Calculated properties

r2SCAN+rVV10 gives orthorhombic Mn2GeTe3 (Pmn2_1, no. 31) a calculated Eg of 0.3 eV.

DFT (r2SCAN) gives cubic NaCa2Cd (Fm-3m, no. 225) a ρ_calc of 2.83 g/cc, an energy relative to competing phases of 63 meV/atom, a cohesion energy of 1.71 eV per atom and a DOS at the Fermi level of 1.00 per eV per atom.

r2SCAN+rVV10 gives tetragonal CsTl4I5 (P4/m, no. 83) a net spin moment of 0.0 Bohr magnetons per atom.

DFT (r2SCAN) predicts that monoclinic Li3FeVO5 (Cm, no. 8) has a formation energy of -2.2 eV per atom.

DFT (r2SCAN) gives Ba2BiF (I4/mmm) a formation energy of -2.2 eV per atom.

DFT-PBE predicts that Li2AuBi (Cmcm) has a ρ_calc of 8.15 g/cc, an energy relative to competing phases of 31 meV/atom, a cohesion energy of 2.63 eV per atom and a DOS at the Fermi level of 0.089 per eV per atom.

hybrid DFT (HSE06) predicts that monoclinic Li3Mn2OsO6 (C2/m, no. 12) has a bandgap calculated with the HSE06 hybrid functional of 1.08 eV.

DFT-PBE gives CeIr2ZnSi (P4/nmm) a ρ_calc of 11.57 g/cc, a cohesion energy of 5.79 eV per atom and a DOS at the Fermi level of 1.14 per eV per atom.

DFT-PBE predicts that orthorhombic CsCuHfTe3 (Cmcm, no. 63) has a ρ_calc of 6.33 g/cc, an energy relative to competing phases of -62 meV/atom, a cohesion energy of 3.76 eV per atom and a DOS at the Fermi level of 0.07 per eV per atom.

r2SCANh gives cubic spinel ZIS a calculated minimum direct energy gap of 2.64 eV, a ρ_calc of 4.69 g/cc and an energy relative to competing phases of 0 meV/atom. Experimentally, ZnIn2S4 (Fd-3m) has a density of 4.74 g/cm³ (spinel, prepared at 40 kbar and 670 K, quenched). Experimentally, ZnIn2S4 (hexagonal, P63mc) has a band gap of 2.4 eV (powder, UV-vis diffuse reflectance).

r2SCAN+U+rVV10 gives trigonal Cs3Mo2Cl9 (P-3m1, no. 164) a mean atomic volume of 29 A^3/atom. Measurements on Cs3Mo2Cl9 (P63/mmc) find a volume of 29.37 Å³/atom (diffraction).

r2SCAN0 predicts that NaPO3 (P-1) has a formation energy of -2.5 eV per atom. Experiment gives Na4P4O12 (phase not stated) a formation enthalpy of -1169.4 kcal/mol (298 K, solution calorimetry).

r2SCAN+U gives monoclinic FeMoF6 (P2/c, no. 13) a mean atomic volume of 13 A^3/atom.

r2SCAN+rVV10 gives Na4(O2)(OH)2 (I4/mmm) a mean atomic volume of 12 A^3/atom.

DFT (r2SCAN) gives cubic Lu4Ru7Ge6 (Im-3m, no. 229) a net spin moment of 0.0 Bohr magnetons per atom.

DFT-PBE gives ReNF (P21/c) a net spin moment of 0.0 Bohr magnetons per atom.

DFT (r2SCAN) predicts that orthorhombic MnRu2S6 (Pnnm, no. 58) has a ρ_calc of 5.52 g/cc and a cohesion energy of 4.36 eV per atom.

r2SCAN+rVV10 predicts that trigonal AgScSe2 (P-3m1, no. 164) has a net spin moment of 0.0 Bohr magnetons per atom.

DFT (r2SCAN) predicts that cubic LaRh (Fm-3m, no. 225) has a mean atomic volume of 25 A^3/atom.

DFT (r2SCAN) predicts that the (111) surface of HfRh3B (Pm-3m) has a surface energy γ of 2.3 J/m^2.

DFT-PBE predicts that rhombohedral LaNi2Zn (R-3m, no. 166) has a net spin moment of 0.0 Bohr magnetons per atom.

DFT (r2SCAN) gives hexagonal HfWC2 (P6_3/mmc, no. 194) a formation energy of -0.6 eV per atom.

r2SCAN+U predicts that monoclinic KCoPO4·H2O (Pc, no. 7) has a net spin moment of 0.0 Bohr magnetons per atom.

DFT (r2SCAN) predicts that triclinic Ca2CoAlO5 (P1, no. 1) has a formation energy of -2.7 eV per atom.